Simulation summary

Task: estimate the r2SCAN+D3(BJ)+SOC result for Sc2Pt2In (P4/mbm).
Answer: density of states within about 0.4 eV of the Fermi level 0.579 states/eV per atom

Task: estimate the r2SCAN+rVV10 result for a (0001) thin film of BaPb3 (~14 Å thick, outermost Pb replaced by Sb).
Answer: work function 3.5 eV

Task: estimate the PBEsol result for La6Sn3O2 (I4/mmm).
Answer: density of states within about 0.4 eV of the Fermi level 0.574 states/eV per atom, shear modulus (Hill average) 30.33 GPa, Young's modulus (Hill average) 78.52 GPa, elastic constant C11 98.64 GPa, elastic constant C12 51.41 GPa and elastic constant C13 38.81 GPa

Task: estimate the HSE06 result for Ca2CuGe2 (010) (C2/m, monoclinic) (6.5-Å-thick slab).
Answer: work function 3.6 eV

Q: What does PBEsol give for La4AuAg2In (R-3m)?
A: The density of states within about 0.4 eV of the Fermi level is 0.945 states/eV per atom.

Task: estimate the GFN1-xTB (tight binding) result for a neutral vacancy on the Ge sublattice (next to 4 Ge) in Ge2C (P2_1, monoclinic) (cell size N_atoms = 24).
Answer: density of states within about 0.4 eV of the Fermi level 0.244 states/eV per atom

Q: What does LDA give for 15R-ZnS (11-20) (R3m, rhombohedral) (3.8-Å-thick slab)?
A: The theoretical band gap is 3.0 eV.
Experiment gives bulk ZnS (phase not stated) a band gap of 3.7 eV (0 K).

Q: What does TASK give for P substituting for Se (site 2 of 2) in Y4InSe3 (I4/mmm, tetragonal) (site fraction 1/15)?
A: The density of states within about 0.4 eV of the Fermi level is 0.235 states/eV per atom.

Task: estimate the WC result for L10 VRh.
Answer: density of states within about 0.4 eV of the Fermi level 1.108 states/eV per atom

Q: What does HSE06+D3(BJ) give for Br substituting for S (site 2 of 3) in In2S3 (Pbam, orthorhombic) (site fraction 1/24)?
A: The theoretical widest gap near the Fermi level is 1.994 eV and the theoretical gap between filled and empty levels is 0.000 eV.
In experiments on undoped In2S3 (beta, tetragonal, I41/amd), the band gap is 2.0 eV (single crystal, optical absorption).

Task: estimate the r2SCAN+rVV10 result for FeNi2 (P-3m1).
Answer: density of states within about 0.4 eV of the Fermi level 0.842 states/eV per atom, spin polarisation near the Fermi level -67.06 % and largest spin moment on one atom 2.915 μB

Q: What does HSE06 give for C substituting for P (9-fold site) in TiIrP (P31m, trigonal) (site fraction 1/9) (remark: doubtful: it includes the strain energy of another functional's geometry)?
A: The substitution energy is 3.1 eV.

Task: estimate the HISS result for Pd9NiIn2 (P4/mmm, tetragonal) (remark: doubtful).
Answer: spin polarisation near the Fermi level -27.83 % and largest spin moment on one atom 1.019 μB

Task: estimate the r²SCAN result for Zr2TaSi2 (P4/mbm, tetragonal).
Answer: formation energy -0.9 eV per atom

Q: What does r²SCAN give for Mn substituting for Ru (site 2 of 2) in six-layer hexagonal BaRuO3 (site fraction 1/6) (remark: doubtful: the cells may be in different spin or electronic states, so their differences needn't come from the stated change)?
A: The density of states within about 0.4 eV of the Fermi level is 0.263 states/eV per atom.

Task: estimate the PBEsol result for a neutral vacancy on the S sublattice in FeNi2S4 (I4_1/amd, tetragonal) (28-site supercell, all Δμ = 0 relative to the elemental phases).
Answer: formation energy 2.7 eV